Simulation summary

orthorhombic Cu1 S1 Sb1 (Pmn2₁) was studied in HSE, where its enthalpy of formation equals -0.1 eV/atom.
Within optPBE-vdW, hexagonal Al1 S1 (P6₃/mmc) (pressure: 3 GPa) is found to have a lowest Γ-point phonon frequency excluding acoustic modes (imaginary reported as negative) of 40.25 cm-1.
Within r²SCAN, orthorhombic In1 S1 Tl1 (Cmcm) is found to have an enthalpy of formation of -0.5 eV/atom.
Within SevenNet-0 (machine-learned potential), tetragonal Si1 Ti3 Zn2 (P4/mmm) is found to have a V/N of 15 A^3/atom.
When Au1 Cu1 (P4/mmm) is measured, the volume is 14.39 Å³/atom (diffraction). Within r²SCAN, tetragonal Au1 Cu1 (I4₁/amd) is found to have a V/N of 15 A^3/atom.
cubic Al1 In3 Se4 (Pm3̄m) was studied in AM05, where its enthalpy of formation equals -0.4 eV/atom.
tetragonal Ge1 Ni1 Pd1 (P4/nmm) (under uniaxial strain of +1.5% in the [110] direction) was studied in r²SCAN, where its V/N equals 14 A^3/atom.
tetragonal Ca1 N4 Sn2 Sr1 (P4mm) was studied in r²SCAN, where its lowest Γ-point phonon frequency excluding acoustic modes (imaginary reported as negative) equals 45.84 cm-1.
Within vdW-DF2, monoclinic Cd5 Mg1 Te7 Zn1 (Cm) is found to have an enthalpy of formation of -0.5 eV/atom.
tetragonal Cs2 I1 N3 (P4/mbm) was studied in GGA-PBEsol, where its average electron effective mass equals 0.62 m0.
In experiments on unstrained Co0.25Ni0.75 (alloy, Fm-3m), the saturation moment per atom is 0.89 μB. rhombohedral Co1 Ni3 (R3̄m) (+2.4% biaxial strain parallel to (0001), zero out-of-plane strain) was studied in DFT-LDA, where its net magnetic moment μ equals 0.9 Bohr magnetons per atom.
trigonal Ge1 Pb9 Sn2 (P3m1) was studied in HISS (remark: without LO-TO splitting), where its highest Γ-point phonon frequency equals 183 cm-1.
Within TM, hexagonal Si1 Ta1 (P6̄m2) is found to have an enthalpy of formation of -0.4 eV/atom.
rhombohedral Mo1 O6 W1 (R3m) (pressure: 2 GPa) was studied in HSE, where its lowest Γ-point phonon frequency excluding acoustic modes (imaginary reported as negative) equals -46.61 cm-1.
Within AM05, tetragonal Ag1 Li1 O4 Sr2 (P4/mmm) is found to have a Debye temperature from elastic constants of 438.1 K.
Within r2SCAN+rVV10, V2S3Te (P3m1) is found to have a net magnetic moment μ of 0.4 Bohr magnetons per atom.
Within PET-OMat-S (machine-learned potential), tetragonal Ag1 Au1 C2 Ir2 Y4 (I4/mmm) (remark: doubtful: the cell and its end members may not have kept one structure) is found to have an Y₂IrAuC–Y₂IrAgC mixing energy (P4/mmm endmembers as reference) of -0.210 meV atom⁻¹.
trigonal Ga6 In2 S1 Se7 (P3m1) (ε_biax = -0.5% in the (0001) plane) was studied in rVV10 (remark: without LO-TO splitting), where its highest Γ-point phonon frequency equals 296 cm-1.
orthorhombic O2 Sn1 (Pnma) was studied in SevenNet-0 (machine-learned potential), where its lowest Γ-point phonon frequency excluding acoustic modes (imaginary reported as negative) equals 80.12 cm-1.
tetragonal Co4 Cu4 Mn1 Ni1 Pt2 (I4/mmm) was studied in r²SCAN, where its density of states within about 0.4 eV of the Fermi energy equals 0.594 states/eV per atom, its near-E_F spin polarization equals -51.64 %, its maximum phonon frequency at Γ (simulation cell) equals 260.9 cm-1, its maximum spin magnetic moment on a single atom equals 3.910 Bohr magnetons and its Cu₂Co₂PtNi–Cu₂Co₂PtMn mixing energy (P4/mmm endmembers as reference) equals -42.50 meV atom⁻¹.
tetragonal Au2 Cd1 Ge1 Te4 (I4̄2m) (with the lattice vectors of Au₂CdSiTe₄) was studied in LAK, where its density of states within about 0.2 eV of the Fermi energy equals 0.041 states/eV per atom.
rhombohedral Hg1 O6 Ti2 Zn1 (R3) (under uniaxial strain of +1.2% in the [0001] direction) was studied in r²SCAN, where its strain energy equals 0.848 meV atom⁻¹ and its σ_uniaxial (tensile > 0) equals 2.009 GPa.
Within HSE, monoclinic F1 Se1 Zn1 (C2) (ε_biax = +2.4% in the (001) plane) is found to have a cell parameter a of 8.697 Å, a b-axis lattice constant of 6.716 Å, a c lattice constant of 6.063 Å, a density of 3.814 g/cm3, a mean nearest-neighbor separation of 2.084 Å and a minimum first-shell distance around F of 1.928 Å.
Mg3Zn4O7 (R3m) (+3% biaxial strain in the (0001) plane) was studied in HSE, where its calculated VBM–CBM gap equals 2.9 eV.